DFT results

KTlTeCl6 [P4/nmm, #129] by r2SCAN (remark: doubtful: it includes the strain energy of another functional's geometry) -> energy relative to the F-43m order 0.147 meV/atom
HfWTi2O8 [Cmm2, #35] by HSEsol -> calculated band gap 0.0 eV
CaZrO3 [R-3] by WC (remark: doubtful: it includes the strain energy of another functional's geometry) -> energy relative to the Pm-3m structure -181.1 meV/atom
Th2Al [I4/mcm, #140] by PBEsol -> volume 27 Å³/atom
Cs2K3LiO2Te [P-4m2, #115] by LDA (remark: doubtful: it includes the strain energy of another functional's geometry) -> formation energy -1.3 eV/atom
hexagonal diamond (C), +1% biaxial strain parallel to (0001) by PBEsol -> lattice constant a 2.523 Å, lattice constant c 4.159 Å, density 3.480 g/cm³, mean distance to the nearest neighbour 1.547 Å, shortest distance from C to its first shell of neighbours 1.547 Å, longest distance from C to its first shell of neighbours 1.558 Å; vs lab value: unstrained C (P63/mmc): a = 2.52, c = 4.12 Å (diffraction); unstrained C (phase not stated): density = 3.52 g/cm³ (denser of two forms listed)
Au3Ga3Sb2 [Pmm2, #25] by PBE -> formation energy -0.1 eV/atom
Ni3AgCuIn [P-6m2] by PBEsol -> formation energy 0.1 eV/atom
Nb5C2N3 [R-3m, #166] by PBE (remark: doubtful) -> density of states within about 0.2 eV of the Fermi level 0.405 states/eV per atom
GeSi5 [Pmma], -0.8% uniaxial strain along [010] by r2SCAN -> volume 20 Å³/atom
LaLu5Al2O12 [Cm] by SevenNet-0 (machine-learned potential) -> volume 13 Å³/atom
MnPSe3 [R-3, #148] by rev-vdW-DF2 -> net magnetic moment 0.0 μB/atom
BaCu2O2 [I41/amd], -1.5% biaxial strain in the (100) plane by r2SCAN -> calculated band gap 1.5 eV
fluorite CdF2 [Fm-3m, #225], under biaxial strain of -3.6% in the (001) plane, other dimensions fixed by PBEsol (remark: without LO-TO splitting) -> highest zone-center phonon frequency 357 cm-1; vs lab value: unstrained CdF2 (Fm-3m): highest zone-centre phonon = 315 cm⁻¹ (300 K, Raman scattering)
HfTiSi2O8 [I-4m2] by PBEsol -> mean electron effective mass 3.32 m_e
Ag2Cu3Al3 [C2/m, #12], at 4 GPa by PET-OMat-S (machine-learned potential) -> volume 14 Å³/atom